First-principles data

When Al2PtPd (space group P4/mmm) (on the lattice of Mg2PtPd) is calculated with HSE06 hybrid DFT, the electronic density of states near the Fermi level (within about 0.2 eV) is 0.342 states/eV per atom and the mean Fermi speed is 8.799 10⁵ m/s.
We ran DFT-LDA on ZrAgGa2 (space group P4/mmm) (+1.5% biaxial strain in the (001) plane) and found that its electronic density of states near the Fermi level (within about 0.2 eV) is 0.342 states/eV per atom, its mean Fermi speed is 6.442 10⁵ m/s, its strain energy per atom is 4.031 meV per atom and its avg. in-plane stress (+ = tension) is 2.563 GPa.
When Sn3SiGe4 (space group Cm) (at 1.5 GPa) is calculated with HSE06 hybrid DFT, the electronic density of states near the Fermi level (within about 0.2 eV) is 0.035 states/eV per atom.
We ran OFR2 on AlB2 (space group P6/mmm) (+1% uniaxial strain along [0001], other dimensions held) and found that its electronic density of states near the Fermi level (within about 0.2 eV) is 0.127 states/eV per atom, its strain energy per atom is 0.886 meV per atom and its σ_uniaxial (tensile > 0) is 3.261 GPa.
We ran GGA-PBEsol on SrRhAl4Si2 (space group P4/mmm) and found that its electronic density of states near the Fermi level (within about 0.2 eV) is 0.226 states/eV per atom, its arithmetic mean of the Voigt and Reuss shear moduli is 57.21 GPa, its Young's modulus (Voigt–Reuss–Hill average) is 142.8 GPa, its C11 is 165.0 GPa, its C12 is 53.13 GPa and its C13 is 63.21 GPa.
We ran vdW-DF3-opt1 on GaB2 (space group P6/mmm) and found that its electronic density of states near the Fermi level (within about 0.2 eV) is 0.169 states/eV per atom and its mean Fermi speed is 15.79 10⁵ m/s.
We ran r2SCAN meta-GGA on Mo1 Zn4 Zr1 (space group F-43m, No. 216) ((111)-plane biaxial strain: +0.5%) and found that its electronic density of states near the Fermi level (within about 0.2 eV) is 0.414 states/eV per atom, its strain energy per atom is 0.691 meV per atom and its avg. in-plane stress (+ = tension) is 1.433 GPa.
We ran r2SCAN+rVV10 on Hf1 O2 Sc1 (space group P63/mmc, No. 194) (in the unit cell of ScHfN2) and found that its electronic density of states near the Fermi level (within about 0.2 eV) is 0.422 states/eV per atom.
When Hf2 Pd1 Si2 (space group Immm, No. 71) (at 4.5 gigapascals) is calculated with r2SCAN-L, the electronic density of states near the Fermi level (within about 0.2 eV) is 0.520 states/eV per atom.
We ran r2SCAN-L on Cd1 Ni1 Pb1 Rh1 (space group F-43m, No. 216) and found that its electronic density of states near the Fermi level (within about 0.2 eV) is 0.884 states/eV per atom and its mean Fermi speed is 3.889 10⁵ m/s.
When Al3 Rh1 (space group Pm-3n, No. 223) is calculated with r2SCAN meta-GGA, the electronic density of states near the Fermi level (within about 0.2 eV) is 0.155 states/eV per atom, the arithmetic mean of the Voigt and Reuss shear moduli is 98.38 GPa, the Young's modulus (Voigt–Reuss–Hill average) is 242.6 GPa, the C11 is 308.1 GPa, the C12 is 73.01 GPa and the C44 is 87.33 GPa.
We ran GGA-PBEsol on L10 TiIr and found that its electronic density of states near the Fermi level (within about 0.2 eV) is 0.979 states/eV per atom, its mean Fermi speed is 4.312 10⁵ m/s and its energy per atom referenced to the Cmmm structure is 18.63 meV per atom.
When D019 Fe3Ga (space group P63/mmc) (+1.6% biaxial strain in the (10-10) plane) is calculated with HSE06 hybrid DFT, the electronic density of states near the Fermi level (within about 0.2 eV) is 0.397 states/eV per atom, the spin polarization near the Fermi level is -30.10 % and the maximum site-projected spin moment is 3.111 Bohr magnetons. Experimentally, unstrained Fe3Ga (Fm-3m) has an ordered moment of 1.7 μB (for Fe).
When Ag2 Se3 Sn1 (space group Imm2, No. 44) is calculated with DFT-LDA, the electronic density of states near the Fermi level (within about 0.2 eV) is 0.126 states/eV per atom.
When trimanganese silicide (space group Pm-3n, No. 223) (in the unit cell of Mo3Si) is calculated with HISS, the electronic density of states near the Fermi level (within about 0.2 eV) is 0.314 states/eV per atom, the spin polarization near the Fermi level is -24.66 % and the maximum site-projected spin moment is 4.034 Bohr magnetons. As measured, unstrained Mn3Si (D0_3, Fm-3m) has an ordered moment of 0.19 μB (for Mn, 4.2 K, B/D sites).
When Mo2 N5 W3 (space group P-6m2, No. 187) is calculated with HSE06 hybrid DFT, the electronic density of states near the Fermi level (within about 0.2 eV) is 0.468 states/eV per atom.
We ran r2SCAN+rVV10 on 1T-palladium diselenide and found that its electronic density of states near the Fermi level (within about 0.2 eV) is 0.376 states/eV per atom and its mean Fermi speed is 5.394 10⁵ m/s.
When ZrMo2Te6 (space group P-31m) is calculated with HSE06 hybrid DFT, the electronic density of states near the Fermi level (within about 0.2 eV) is 0.383 states/eV per atom.
When Al1 Nb1 (space group P63/mmc, No. 194) is calculated with DFT-LDA, the electronic density of states near the Fermi level (within about 0.2 eV) is 0.721 states/eV per atom and the mean Fermi speed is 4.695 10⁵ m/s.
When Au1 Ba1 Sn1 (space group P63/mmc, No. 194) is calculated with r2SCAN meta-GGA, the electronic density of states near the Fermi level (within about 0.2 eV) is 0.988 states/eV per atom.
We ran r2SCAN+D4+SOC on AgSbSe (space group C2/m) (on the lattice of AgSbTe) and found that its electronic density of states near the Fermi level (within about 0.2 eV) is 0.124 states/eV per atom.
When HfSnSe2Te2 (space group C2/m) (+2% biaxial strain in the (100) plane, other dimensions held) is calculated with r2SCAN+D3(BJ) (remark: doubtful: it relaxed to a cell whose proportions differ from the given one's by over 8%), the electronic density of states near the Fermi level (within about 0.2 eV) is 0.358 states/eV per atom, the strain energy per atom is 7.343 meV per atom and the avg. in-plane stress (+ = tension) is 1.859 GPa.
We ran GGA-PBEsol on Sc6Al2CN (space group Fm-3m) (+2.4% uniaxial strain along [111]) and found that its electronic density of states near the Fermi level (within about 0.2 eV) is 0.338 states/eV per atom, its strain energy per atom is 6.237 meV per atom and its σ_uniaxial (tensile > 0) is 4.775 GPa.
When titanium aluminide (space group Pm-3m, No. 221) (in the unit cell of FeAl) is calculated with GGA-PBEsol, the electronic density of states near the Fermi level (within about 0.2 eV) is 0.747 states/eV per atom and the mean Fermi speed is 3.617 10⁵ m/s.